Simulation summary

## TaWMoS6 (P3m1, no. 156)
DFT-LDA results
remark: doubtful: it includes the strain energy of another functional's geometry
formation enthalpy: -1.11 eV/atom

## hcp Ag (P63/mmc), +0.75% biaxial strain in the (0001) plane
GGA-PBE results
out-of-plane strain ε_⊥ for the (0001) orientation: -0.610 %

## Nb (columbium), +0.75% biaxial strain in the (001) plane
GFN1-xTB (tight binding) results
ΔE vs. the undeformed cell: 1.019 meV per atom
half-trace of the in-plane stress tensor (compression negative): 1.006 GPa

## Sn5Ge7 (C2, no. 5)
HSE results
calculated energy gap: 0.32 eV

## MgZn3O4 (Pm)
MACE-MPA-0 (machine-learned potential) results
atomic volume: 12.3 Å^3/atom

## La2ZnTi3O10 (I-4m2, no. 119), +0.8% biaxial strain in the (110) plane
MS2 results
calculated E_g (direct): 2.677 eV

## ordered Ga0.5Al0.5BN2 (Cm, no. 8), -3% biaxial strain in the (100) plane, other dimensions held
r²SCAN+D3(BJ) results
calculated energy gap: 4.61 eV

## Ge3N4 (I-43d), at 15 GPa
rSCAN results
remark: doubtful
hole eff. mass (directional harmonic avg.): 1.442 m0

## Hg2CuP (Cmcm, no. 63)
GGA-PBEsol results
atomic volume: 18.9 Å^3/atom

## Ba2SrCaTi4O12 (I4/mmm), -3% biaxial strain in the (110) plane
GGA-PBEsol results
out-of-plane strain ε_⊥ for the (110) orientation: 1.926 %

## Ge2VSbSe5 (P3m1, no. 156)
PET-OMat-S (machine-learned potential) results
remark: doubtful: it includes the strain energy of another functional's geometry
formation enthalpy: -0.29 eV/atom

## ordered In0.5Ga0.5P (P3m1, no. 156), +1% uniaxial strain along [0001]
GFN1-xTB (tight binding) results
atomic volume: 24.2 Å^3/atom

## ilmenite-type lithium metaniobate (R-3, no. 148), +2.4% biaxial strain in the (0001) plane
GGA-PBEsol results
remark: without LO-TO splitting
maximum zone-center phonon frequency (no LO-TO splitting): 754 1/cm
experiment: unstrained LiNbO3 (R-3): highest zone-centre phonon = 738 cm⁻¹ (powder, Raman scattering)

## MgPb2TeO6 (Fm-3m), -0.5% biaxial strain in the (001) plane
GGA-PBE results
atomic volume: 13.1 Å^3/atom
experiment: unstrained MgPb2TeO6 (Fm-3m): volume = 12.72 Å³/atom (diffraction)

## ordered YSc1.5Al0.5N3 (P3m1, no. 156), +1.5% biaxial strain in the (0001) plane, other dimensions held
DFT-LDA results
ΔE vs. the undeformed cell: 7.826 meV per atom
half-trace of the in-plane stress tensor (compression negative): 7.310 GPa

## FeAsS (P21/c)
GGA-PBE results
remark: doubtful
a-axis lattice constant: 5.736 Å
cell parameter along the b axis: 5.667 Å
c: 5.757 Å
volumetric mass density: 6.232 g/cm³
average nearest-neighbor distance: 2.253 Å
lattice angle β of the conventional cell: 112.0 °
experiment: a = 5.761, b = 5.684, c = 5.767 Å (single crystal, 298 K, single-crystal X-ray diffraction, on the paper's own axes), density = 6.162 g/cm³ (arsenopyrite, X-ray density)

## rock-salt rubidium chloride (Fm-3m, no. 225), on the lattice of KCl
MACE-MPA-0 (machine-learned potential) results
remark: without LO-TO splitting
maximum zone-center phonon frequency (no LO-TO splitting): 132 1/cm
experiment: RbCl (Fm-3m): highest zone-centre phonon = 118 cm⁻¹ (film, far-infrared transmission)

## MoP (molybdenum monophosphide) (P-6m2, no. 187), -3% biaxial strain in the (10-10) plane
GGA-PBEsol results
density of states N(E) averaged over approximately E_F ± 0.2 eV: 0.416 states/eV per atom
average electron speed at the Fermi level: 5.922 10⁵ m/s

## GeO2 (germanium(IV) oxide) (C2221, no. 20)
PBE+U results
CBM effective mass: 0.76 m0

## BiOI (bismuth(III) oxyiodide), ultrathin sheet, +3% uniaxial strain along a shortest lattice vector, other dimensions held
PBE0@PBE results
electron affinity: 4.26 eV

## Hf4Co7Ge6 (Im-3m, no. 229), -1.5% biaxial strain in the (110) plane
GGA-PBE results
volumetric mass density: 11.00 g/cm³
average nearest-neighbor distance: 2.481 Å
shortest bond length from Ge to its first coordination sphere: 2.394 Å
longest Ge bond length in the first coordination shell: 2.481 Å

## Ru2CTe (Pmn21)
GGA-PBE results
atomic volume: 15.6 Å^3/atom

## ordered Sn0.2Ge0.4Si0.4 (R3m, no. 160)
GGA-PBE results
atomic volume: 24.7 Å^3/atom

## Li2TaNbO6 (R-3)
GGA-PBEsol results
remark: doubtful: it includes the strain energy of another functional's geometry
formation enthalpy: -2.69 eV/atom